crystal	space group	system	theory	remark	result	experiment
rock-salt NaCl	Fm-3m	-	PBE+D3	without LO-TO splitting	top optical phonon 156 cm⁻¹	NaCl (Fm-3m): highest zone-centre phonon 164 cm⁻¹ (film, far-infrared transmission)
ZnSe	P4/nmm	+3% biaxial strain in the (001) plane, other dimensions held	PBEsol+D3(BJ)-ATM	-	lowest optical phonon at the zone centre (negative if imaginary) 73.44 cm⁻¹	-
trigonal VSn$_{2}$S$_{6}$	#164	+1% (0001) biaxial strain	PBE+D3(BJ)	-	density of states within about 0.2 eV of the Fermi level 0.340 states/eV per atom; spin polarisation near the Fermi level 84.51 %; largest spin moment on one atom 1.135 μB; energy relative to the unstrained cell 1.945 meV/atom; mean in-plane stress, positive in tension 1.327 GPa	-
tetragonal Fe$_{2}$CoPd	#123	-	MACE-MPA-0 (machine-learned potential)	-	volume 12.9 Å³ per atom	-